Simulation summary

[AM05] cubic PtMn [Pm-3m] (remark: not the ground state): volume = 14.5 Å³ per atom [expt.: PtMn (P4/mmm): volume 14.66 Å³/atom (diffraction)]
[GAM] orthorhombic TaW3B4 [Pmm2]: volume = 10.3 Å³ per atom
[DFT-LDA] C54 TiGe2 [Fddd], +1% biaxial strain in the (001) plane: volume = 15.4 Å³ per atom [expt.: unstrained TiGe2 (Fddd): volume 15.97 Å³/atom (diffraction)]
[PET-OMat-S (machine-learned potential)] orthorhombic Ti3Ni2PdGe3 [Amm2]: volume = 14.6 Å³ per atom
[r2SCAN+SOC] CsYTl2I6 [R3]: volume = 50.3 Å³ per atom
[PET-OMat-S (machine-learned potential)] monoclinic Y3ScCu4Si4 [C2/m]: volume = 17.9 Å³ per atom
[DFT (PBEsol)] monoclinic AuAsTe4 [C2/m], +0.75% [100] uniaxial strain: volume = 26.1 Å³ per atom
[PET-OMat-S (machine-learned potential)] tetragonal CaRuP [P4/nmm]: volume = 19.3 Å³ per atom
[hybrid DFT (HSE06)] orthorhombic cuprous oxide (Cu2O) [Cmcm]: volume = 14.1 Å³ per atom [expt.: Cu2O (Pn-3m): volume 12.96 Å³/atom (diffraction)]
[LDA+U] Ba2ErPO6 [Fm-3m]: volume = 12.3 Å³ per atom
[DFT (r2SCAN)] trigonal lutetium oxyselenide (Lu2O2Se) [P-3m1]: volume = 16.2 Å³ per atom
[vdW-DF-C09] rhombohedral In2Al2PAs3 [R3m]: volume = 25.3 Å³ per atom
[DFT (PBEsol)] Ca2NiPd [Fm-3m]: volume = 20.0 Å³ per atom
[DFT (r2SCAN)] ZrPd [Cmcm]: volume = 19.0 Å³ per atom
[DFT (r2SCAN)] rhombohedral SrCaBi2O6 [R3]: volume = 15.2 Å³ per atom
[DFT (r2SCAN)] monoclinic SrCa4CdSe6 [C2/m], -3.6% isotropic strain within the (010) plane: volume = 25.3 Å³ per atom
[SevenNet-l3i5 (machine-learned potential)] monoclinic BaHBrCl [Pm], pressure: 2 GPa: volume = 26.2 Å³ per atom
[r2SCAN+rVV10] Ba2RhPd [R3m], +2.25% uniaxial strain along [1-100]: volume = 37.1 Å³ per atom
[PET-MAD-S 1.6 (machine-learned potential)] rhombohedral Cd3HgS2Se2 [R3m], +1% isotropic strain within the (10-10) plane: volume = 27.5 Å³ per atom
[optB88-vdW] monoclinic ZnWS4 [P2/c]: volume = 21.0 Å³ per atom
[rVV10] tetragonal Bi3S3O2 [I4/mmm]: volume = 21.6 Å³ per atom [expt.: volume 20.31 Å³/atom (diffraction)]
[Stillinger-Weber (force field)] rhombohedral Cd3ZnSeTe3 [R3m]: volume = 30.9 Å³ per atom
[DFT (PBEsol)] orthorhombic In2Al2NSb3 [Amm2]: volume = 27.4 Å³ per atom
[DFT (r2SCAN)] rhombohedral ScNaSSe [R3m]: volume = 24.0 Å³ per atom